DFT results

Calculations on ZnY₆Se₅ (C2/m, monoclinic) with DFT (r2SCAN) yield a unit cell dimension a of 7.106 Å, a b-axis length of 12.28 Å and a lattice parameter c of 7.088 Å.
With DFT (PBEsol), we obtain for Fe₃Ge₂ (R3̄m, rhombohedral) a unit cell dimension a of 4.939 Å, a lattice parameter c of 18.38 Å, a density ρ of 8.028 g/cc, an average distance from each atom to its closest neighbor of 2.436 Å and a smallest interatomic separation of 2.423 Å.
With DFT (r2SCAN), we obtain for Na substituting for Mg (5-fold site) in Mg3BN3 (P4/mmm) (1 in 24) a unit cell dimension a of 3.089 Å, a lattice parameter c of 7.850 Å, an average nearest-neighbor distance at the 5-coordinate dopant site of 2.363 Å and a change in average atomic volume of 0.338 %.
With DFT (PBEsol), we obtain for SnGeTe₃ (Ima2, orthorhombic) a unit cell dimension a of 4.178 Å, a b-axis length of 12.49 Å, a lattice parameter c of 11.87 Å, a density ρ of 6.159 g/cc, an average distance from each atom to its closest neighbor of 2.842 Å and a smallest interatomic separation of 2.795 Å.
Calculations on Ge on the Si site (Ge_Si) in Ag₂MgSiSe₄ (I4̄2m, tetragonal) (1 out of 4) with DFT (r2SCAN) yield a unit cell dimension a of 5.778 Å, a lattice parameter c of 12.13 Å, an average nearest-neighbor distance at the 4-coordinate dopant site of 2.380 Å and a change in average atomic volume of 0.701 %.
With DFT (PBEsol), we obtain for H₄CoO₂Br₂ (C2/m, monoclinic) a unit cell dimension a of 9.023 Å, a b-axis length of 8.350 Å and a lattice parameter c of 3.711 Å.
Calculations on TiAuIn2 (P4/mmm) with DFT (r2SCAN) yield a unit cell dimension a of 4.326 Å, a lattice parameter c of 4.099 Å, a density ρ of 10.27 g/cc, an average distance from each atom to its closest neighbor of 2.980 Å and an average distance between Ti and its 12 nearest neighbours of 3.006 Å.
With DFT (r2SCAN), we obtain for Ru5Rh (R32) a unit cell dimension a of 4.683 Å, a lattice parameter c of 12.81 Å, a density ρ of 12.45 g/cc, an average distance from each atom to its closest neighbor of 2.642 Å and a smallest interatomic separation of 2.642 Å.
With DFT (r2SCAN), we obtain for P on the As site (P_As) in Pt₅YAs (P4/mmm, tetragonal) (1 out of 4) a unit cell dimension a of 4.063 Å, a lattice parameter c of 7.147 Å, an average nearest-neighbor distance at the 8-coordinate dopant site of 2.473 Å and a change in average atomic volume of -0.971 %.
With DFT (PBEsol), we obtain for SnSr₂O₄ (Cmce, orthorhombic) a unit cell dimension a of 5.709 Å, a b-axis length of 12.40 Å and a lattice parameter c of 5.836 Å.
With hybrid DFT (HSE06), we obtain for Cu substituting for Li in ferroelectric LiNbO3 (R3c) (7.14% Cu) a unit cell dimension a of 5.143 Å, a lattice parameter c of 13.86 Å, an average nearest-neighbor distance at the 6-coordinate dopant site of 2.392 Å and a change in average atomic volume of 0.555 %.
With DFT (r2SCAN), we obtain for C on the N site (C_N) in Ga₅NPAs₃ (Imm2, orthorhombic) (1 out of 5) a unit cell dimension a of 3.814 Å, a b-axis length of 3.815 Å, a lattice parameter c of 26.93 Å, an average nearest-neighbor distance at the 4-coordinate dopant site of 2.104 Å and a change in average atomic volume of 0.226 %.
With DFT (r2SCAN), we obtain for Hf on the Ta site (Hf_Ta) (site 2 of 4) in TiWTa₄C₆ (P3m1, trigonal) (1 out of 16) a unit cell dimension a of 3.136 Å, a lattice parameter c of 15.33 Å, an average nearest-neighbor distance at the 6-coordinate dopant site of 2.256 Å and a change in average atomic volume of 0.450 %.
With DFT (r2SCAN), we obtain for Bi on the Si site (Bi_Si) (site 1 of 3) in Zr₂HfCo₆Si₆ (I4/mmm, tetragonal) (8.33% Bi doping) a unit cell dimension a of 3.741 Å, a lattice parameter c of 29.40 Å, an average nearest-neighbor distance at the 5-coordinate dopant site of 2.491 Å and a change in average atomic volume of 3.797 %.
Calculations on Rh₃Ir₂ (P2₁/m, monoclinic) with DFT (r2SCAN) yield a unit cell dimension a of 6.033 Å, a b-axis length of 3.816 Å, a lattice parameter c of 6.038 Å, a density ρ of 16.56 g/cc, an average distance from each atom to its closest neighbor of 2.684 Å and a β (conventional cell) of 90.05 deg.
Calculations on In on the Al site (In_Al) (site 2 of 4) in Al₄Cu₅Ni (P3m1, trigonal) (25% In doping) with DFT (PBEsol) yield a unit cell dimension a of 2.733 Å, a lattice parameter c of 21.51 Å, an average nearest-neighbor distance at the 12-coordinate dopant site of 2.932 Å and a change in average atomic volume of 7.580 %.
In the lab, Mo3Zn2O8 (P63mc) shows a = 5.784, c = 9.9 Å (single crystal, single-crystal X-ray diffraction). Calculations on Mo₃Zn₂O₈ (P6₃mc, hexagonal) with DFT (r2SCAN) (remark: doubtful: this method may have relaxed the cell to another structure than the given one) yield a unit cell dimension a of 5.745 Å and a lattice parameter c of 10.42 Å.
Calculations on In on the Mg site (In_Mg) in Rh₃Mg₃Ge (R3̄m, rhombohedral) (1 out of 12) with DFT (r2SCAN) yield a unit cell dimension a of 8.488 Å, a lattice parameter c of 5.424 Å, an average nearest-neighbor distance at the 12-coordinate dopant site of 2.871 Å and a change in average atomic volume of 0.953 %.
Calculations on In on the Zn site (In_Zn) in ZnMg₅O₆ (R32, rhombohedral) (1 out of 4) with DFT (r2SCAN) yield a unit cell dimension a of 6.071 Å, a lattice parameter c of 12.74 Å, an average nearest-neighbor distance at the 5-coordinate dopant site of 2.151 Å and a change in average atomic volume of 2.263 %.
With DFT (PBEsol), we obtain for Ni₇Si (Fm3̄m, cubic) a unit cell dimension a of 6.923 Å.
Calculations on Pt₁₂Mg₃Ge (P4/mmm, tetragonal) with DFT (r2SCAN) yield a unit cell dimension a of 3.929 Å and a lattice parameter c of 15.70 Å.
With DFT (PBEsol), we obtain for Cd on the Hg site (Cd_Hg) in HgGeSe (P3m1, trigonal) (1 out of 9) a unit cell dimension a of 3.844 Å, a lattice parameter c of 5.405 Å, an average nearest-neighbor distance at the 6-coordinate dopant site of 2.913 Å and a change in average atomic volume of -0.581 %.
With DFT (r2SCAN), we obtain for Ba₃OS₂ (P3̄m1, trigonal) a unit cell dimension a of 4.313 Å and a lattice parameter c of 10.66 Å.
Calculations on Sc substituting for Hf in HfTiP (P31m) (1 in 9) with DFT (r2SCAN) yield a unit cell dimension a of 6.771 Å, a lattice parameter c of 3.633 Å, an average nearest-neighbor distance at the 11-coordinate dopant site of 2.883 Å and a change in average atomic volume of 0.255 %.